Simulation summary

## Ca6SnPbO2 [No. 225]
r2SCAN meta-GGA results
volume per atom: 22.7 Å3/atom

## AuCuSn2 [No. 44]
PET-OMat-S (machine-learned potential) results
volume per atom: 21.7 Å3/atom

## rutile-type magnesium difluoride
LAK results
volume per atom: 10.7 Å3/atom
expt.: volume = 10.88 Å³/atom (diffraction)

## Ti4SnGeO12 [No. 21]
AM05 results
volume per atom: 19.7 Å3/atom

## YGaO3 [R3c]
DFT-LDA results
volume per atom: 11.0 Å3/atom

## MoW2O9 [No. 164]
DFT (PBEsol) results
volume per atom: 13.7 Å3/atom

## Cd3Zn2S3Se2 [No. 1]
DFT (PBEsol) results
volume per atom: 23.6 Å3/atom

## Y3LuN4 [No. 221]
DFT (PBE) results
volume per atom: 14.4 Å3/atom

## LaYNb2O8 [No. 5]
DFT (PBEsol) results
volume per atom: 12.8 Å3/atom

## Co2GeSi [No. 4]
WC results
volume per atom: 11.4 Å3/atom

## hexagonal disodium carbonate
MACE-MPA-0+D3(BJ) (machine-learned potential) results
volume per atom: 12.5 Å3/atom
expt.: Na2CO3 (C2/m): volume = 11.56 Å³/atom (295 K, diffraction)

## Sc3AlN4 [P21/m]
DFT (PBE) results
volume per atom: 10.8 Å3/atom

## InGa2AlP2As2 [Pm]
DFT (PBE) results
volume per atom: 23.5 Å3/atom

## Cd3STe2 [No. 8]
PET-OMat-S (machine-learned potential) results
volume per atom: 32.7 Å3/atom

## Zn2SeS [No. 156]
Stillinger-Weber (force field) results
volume per atom: 21.3 Å3/atom

## Ge2BiSbTe2Se3 [No. 8]
PET-MAD-S 1.6 (machine-learned potential) results
volume per atom: 29.8 Å3/atom

## InGaPAs [No. 160]
DFT (PBE) results
volume per atom: 25.1 Å3/atom

## Bi2Te2Se [No. 10]
optB88-vdW results
volume per atom: 33.7 Å3/atom

## copper diphosphide (CuP2) [No. 14]
r2SCAN meta-GGA results
volume per atom: 16.0 Å3/atom
expt.: volume = 16.14 Å³/atom (diffraction)

## HfTiSi4 [No. 38]
DFT (PBEsol) results
volume per atom: 14.9 Å3/atom

## ZnAl2O4 spinel [Fd-3m]
DFT (PBEsol) results
volume per atom: 9.5 Å3/atom
expt.: volume = 9.44 Å³/atom (diffraction)

## ScGaO3 [No. 161]
r2SCAN meta-GGA results
volume per atom: 10.6 Å3/atom

## Ga4CO4 [No. 36]
MACE-MPA-0 (machine-learned potential) results
volume per atom: 14.1 Å3/atom

## HfTi2SiO8 [No. 21]
MACE-MPA-0 (machine-learned potential) results
volume per atom: 11.5 Å3/atom

## marcasite-type osmium diphosphide
PET-OMat-S (machine-learned potential) results
volume per atom: 15.0 Å3/atom
expt.: volume = 14.64 Å³/atom (diffraction)

## Zn6As3BrCl2 [P31m]
r2SCAN meta-GGA results
volume per atom: 24.7 Å3/atom

## Y3Se2S [No. 71]
DFT (PBEsol) results
volume per atom: 22.2 Å3/atom

## monoclinic AlNbO4 [C2/m]
PET-OMat-S (machine-learned potential) results
volume per atom: 12.2 Å3/atom

## germanium(IV) oxide (GeO2) [No. 194]
SevenNet-0 (machine-learned potential) results
volume per atom: 21.3 Å3/atom
expt.: GeO2 (P42/mnm): volume = 9.20 Å³/atom (diffraction)

## face-centered cubic elemental lithium
DFT (PBE) results
volume per atom: 20.1 Å3/atom
expt.: volume = 21.35 Å³/atom (diffraction)

## manganous sulfide (MnS) [No. 225]
DFT-LDA results
remark: not the ground state
volume per atom: 14.1 Å3/atom
expt.: volume = 17.82 Å³/atom (diffraction)

## Sb2SeTe2 [R3m]
rev-vdW-DF2 results
volume per atom: 30.6 Å3/atom
expt.: Sb2SeTe2 (R-3m): volume = 30.32 Å³/atom (302 K, diffraction)